Computed values

GW (G0W0@PBE) predicts that trigonal Mg2ZnO3 in P-3m1 (-2.4% uniaxial strain along [0001]) has a calculated band gap of 4.88 eV.
vdW-DF-cx predicts that trigonal Ta5VC6 in P-3m1 (+1.5% uniaxial strain along [11-20]) has a density of states within about 0.4 eV of the Fermi level of 0.367 states/eV per atom.
DFT (r2SCAN) gives SrAl2TiO6 in R32 (at 7.5 GPa) a change in volume of -3.900 %.
SCAN predicts that rhombohedral AuAlAsCl in R3m has a mean electron effective mass of 0.26 electron masses.
DFT-PBE predicts that Ru2PtNi in P4mm (+2.4% biaxial strain in the (001) plane) has a volume of 13.9 Å³ per atom.
DFT-PBE predicts that MgSbF5 in P21/c (+0.8% biaxial strain in the (010) plane) has a volume of 14.6 Å³ per atom.
PET-OMat-S (machine-learned potential) gives trigonal Mg3Cu3S5Se in P3m1 a volume of 20.9 Å³ per atom.
DFT-PBE gives beta-WSi2 (-1.5% biaxial strain in the (0001) plane) a lowest optical phonon at the zone centre (negative if imaginary) of 152.9 cm⁻¹.
HSE06+D3(BJ) predicts that tetragonal RbNaPb2Cl6 in P4/mmm has a calculated smallest direct gap of 2.356 eV.
DFT-PBE predicts that rhombohedral Al5As2Sb3 in R3m (on the lattice of Ga5As2Sb3) has a hole mass (harmonic mean over directions) of 0.199 m_e.
TPSS gives rhombohedral Zr3Si3N8 in R3 a mean electron effective mass of 1.08 electron masses.
DFT-PBE gives a sheet of PdTaNbTe6 a mean distance to the nearest neighbour of 2.735 Å, a height between the outermost atoms of 4.284 Å, a lattice constant a of 3.594 Å, a lattice constant b of 20.23 Å and a mean distance from the Te site to its 3 nearest neighbours of 2.811 Å.
MACE-MPA-0 (machine-learned potential) gives orthorhombic TaNbAl6 in Cmmm (-0.75% biaxial strain in the (010) plane) a lowest optical phonon at the zone centre (negative if imaginary) of 133.2 cm⁻¹.
DFT (r2SCAN) predicts that corundum-type Mg4Ta2O9 in P-3c1 (-2.4% biaxial strain in the (11-20) plane) has a volume of 10.4 Å³ per atom. In the lab, unstrained Mg4Ta2O9 (P-3c1) shows a volume of 10.82 Å³/atom (diffraction).
DFT (LDA) predicts that tetragonal Mg2Co3Ni3C2 in P-4m2 (+3% biaxial strain in the (001) plane) has a strain normal to the (001) plane of -1.588 %.
PET-OMat-S (machine-learned potential) gives PbGeSi10 in Cm a formation energy of 0.13 eV per atom.
DFT-PBE gives stannite Cu2ZnGeSe4 (at 4 GPa) a change in volume of -5.699 %.
DFT-PBE gives trigonal WMoN2 in P3m1 (+3% biaxial strain in the (10-10) plane) a calculated band gap of 0.00 eV.
MACE-MPA-0 (machine-learned potential) gives tetragonal Pb3GeS2Te2 in P4/mmm a formation energy of -0.31 eV per atom.
PET-OMat-S (machine-learned potential) predicts that monoclinic Ge3Sn3Si2 in Cm (at 1.5 GPa) has a volume of 28.1 Å³ per atom.
HSE06@PBE predicts that trigonal InGaAl2N4 in P3m1 has a calculated smallest direct gap of 2.066 eV.
GLLB-SC gives monoclinic MgZnBr4 in P2/m a calculated smallest direct gap of 5.276 eV.
LAK predicts that CoPt3GeSi3 in Pm has a density of states within about 0.2 eV of the Fermi level of 0.284 states/eV per atom.
r2SCAN+SOC gives tetragonal GeSnSTe in P4/mmm (at 1 GPa) a volume of 25.4 Å³ per atom.